We ran r2SCAN+rVV10 on SnMnTl₂Se₄ [I4̄2m, tetragonal] and found that its volume per atom is 27.2 A^3/atom. When Ru₂YSiC [Cmcm, orthorhombic] is calculated with r²SCAN, the volume per atom is 14.9 A^3/atom. We ran r²SCAN on BeCd₄Te₅ [I4̄, tetragonal] and found that its volume per atom is 32.2 A^3/atom. We ran r2SCAN+D4 on HfSe₅ [Cmcm, orthorhombic] and found that its volume per atom is 26.3 A^3/atom. When Ru₂Ta [Pnma, orthorhombic] is calculated with r2SCAN+rVV10, the volume per atom is 14.9 A^3/atom. When GaEr₂Te [Cmcm, orthorhombic] is calculated with r²SCAN, the volume per atom is 25.5 A^3/atom. When ZnFe₄ [Fmmm, orthorhombic] is calculated with r²SCAN, the volume per atom is 12.1 A^3/atom. When Ti₂LaN₂ [Immm, orthorhombic] is calculated with r²SCAN, the volume per atom is 15.3 A^3/atom. We ran r²SCAN on GaMn₄CuS₈ [F4̄3m, cubic] and found that its volume per atom is 18.2 A^3/atom. We ran HSE on Ag2GaAlSe4 [I-4] and found that its volume per atom is 24.9 A^3/atom. When GaZnAgSe₃ [C222₁, orthorhombic] is calculated with r²SCAN, the volume per atom is 24.1 A^3/atom. We ran HSE on Zr₃O₃N₂ [Cmcm, orthorhombic] and found that its volume per atom is 14.2 A^3/atom. We ran r2SCAN0 on M'-type dysprosium tantalate and found that its volume per atom is 12.1 A^3/atom. In the lab, it shows a volume of 12.36 Å³/atom (diffraction). We ran r²SCAN on Zr₃SbN [Cmcm, orthorhombic] and found that its volume per atom is 18.2 A^3/atom. When CuDyEuS₃ [Pnma, orthorhombic] is calculated with r2SCAN+rVV10, the volume per atom is 20.8 A^3/atom. When Pr6OsO12 [R-3] is calculated with r²SCAN, the volume per atom is 15.6 A^3/atom.